Calculated properties

crystal	space group	system	method	remark	result	experiment
delafossite AgAlO2	R-3m	+1.5% uniaxial strain along [11-20], other dimensions held	r2SCAN	-	median energy of the optical transitions 5.360 eV; energy relative to the unstrained cell 2.221 meV/atom; uniaxial stress, positive in tension 4.556 GPa	-
Ru₃Ni₃Ge₂Si₂	Cm	+1% (010) biaxial strain, out-of-plane dimension fixed	HSE06	-	theoretical band gap 0.0 eV	-
C9H8ClNO3	P-1	at 1.5 GPa	LDA	-	mean electron mass 2.77 m_e	-
Pb5SSe4	C2/m	-	GFN1-xTB (tight binding)	-	shear modulus (Hill average) 48.65 GPa; Young's modulus (Hill average) 125.7 GPa; Poisson's ratio (Hill average) 0.292; longitudinal speed of sound in a polycrystal 4.277 km/s; transverse speed of sound in a polycrystal 2.318 km/s; elastic Debye temperature 262.0 K	-
WSSe	-	two-dimensional crystal	SCAN	doubtful	electron affinity 4.3 eV	-
SrNiO2	Cmcm	-	HSE06	-	largest spin moment on one atom 1.701 μB	-
SrAg2SnSe4	I-42m	-	r2SCAN	-	density of states within about 0.2 eV of the Fermi level 0.018 states/eV per atom	-
MgBeHg₄Se₆	P3m1	-	HSE06	-	theoretical band gap 0.4 eV	-
ScNi₂Sb	Fm-3m	-	PBEsol	-	density of states within about 0.2 eV of the Fermi level 0.478 states/eV per atom; mean Fermi velocity 3.699 10⁵ m/s	-
Sc₃Se₂S₂	C2/m	uniaxial [010] strain of -1%	PBEsol	-	volume 21 Å³/atom	-
Zr₂TiPtSe₈	P2/m	-	rev-vdW-DF2	-	density of states within about 0.4 eV of the Fermi level 0.277 states/eV per atom	-
Ag₃InP₂O₈	C2/m	+3% (001) biaxial strain, out-of-plane dimension fixed	r2SCAN	-	energy relative to the unstrained cell 13.46 meV/atom; mean in-plane stress, positive in tension 5.852 GPa	-
Te₂SbAsCl₂	Cm	-	rVV10	-	lowest optical phonon at the zone centre (negative if imaginary) 25.08 cm⁻¹	-
Sr2MnWO6	P21/c	-	LC-ωPBE	not the ground state	net moment 0.5 μB/atom	-
Pb₄Po₃Te	Pm-3m	-	PBEsol	-	Poisson's ratio (Hill average) 0.255; longitudinal speed of sound in a polycrystal 2.858 km/s; transverse speed of sound in a polycrystal 1.638 km/s; elastic Debye temperature 165.6 K	-
monoclinic ferrocene (C₁₀H₁₀Fe)	-	under an applied pressure of 2 GPa	HSEsol	-	theoretical smallest direct gap 4.878 eV	-
C4H4I2	P-1	-	rVV10	doubtful	hole mass (harmonic mean over directions) 2.420 m_e	-
NaAlSSe	R3m	-	SevenNet-0 (machine-learned potential)	-	elastic constant C44 24.27 GPa; Poisson's ratio (Hill average) 0.281; longitudinal speed of sound in a polycrystal 5.421 km/s; transverse speed of sound in a polycrystal 2.992 km/s; elastic Debye temperature 366.5 K	-
LiIrSi₂O₆	R3	-	PBEsol	doubtful	hole mass (harmonic mean over directions) 3.837 m_e	-
BaIrF6	R-3m	-	SevenNet-0 (machine-learned potential)	-	volume 16 Å³/atom	BaIrF6 (R-3): volume = 14.38 Å³/atom (293 K, diffraction)
NiAs-type magnesium sulphide	-	-	r2SCAN	-	transverse speed of sound in a polycrystal 4.309 km/s; elastic Debye temperature 547.4 K	-
HfZn₃AlGa₂	P1	-	vdW-DF	doubtful: it includes the strain energy of another functional's geometry	energy relative to the C2/m order with 67% unlike pairs 0.547 meV/atom	-
Ti₂Ir₃CuSi₄	P-4m2	in the unit cell of Zr₂Ir₃CuSi₄	PET-OMat-S (machine-learned potential)	-	elastic constant C44 23.33 GPa; Poisson's ratio (Hill average) 0.432; longitudinal speed of sound in a polycrystal 4.457 km/s; transverse speed of sound in a polycrystal 1.545 km/s; elastic Debye temperature 208.4 K	-
Ba₃Sr₂PbO₆	C2	-	r2SCAN	-	mean electron mass 0.69 m_e	-
Pd₃Si₄	C2/m	+1% (001) biaxial strain	PBEsol	-	density of states within about 0.2 eV of the Fermi level 0.322 states/eV per atom; mean in-plane stress, positive in tension 1.684 GPa	-
In₂CN₂O₂	P6₃/mmc	-	HSE06	-	mean electron mass 0.42 m_e	-
AlMnPd₆	P4/mmm	-	PBEsol+DMFT	-	largest lasting moment of a d shell in the paramagnet 3.989 μB; largest instantaneous moment of a d shell 4.082 μB	-
Pb2Zn5S5Se2	R3m	-	HSE06	-	theoretical smallest direct gap 1.830 eV	-
AlGaBr6	Fm-3m	-	LAK	-	density of states within about 0.2 eV of the Fermi level 0.393 states/eV per atom	-
Zr₅O₈	R-3m	-	r2SCAN	-	energy of formation -3.2 eV/atom	-
Sc₂Pd₃Ag	P4mm	-1% (001) biaxial strain	LDA	-	density of states within about 0.2 eV of the Fermi level 0.596 states/eV per atom	-
silver orthotellurate	R-3	-	r2SCAN	-	theoretical smallest direct gap 0.959 eV	-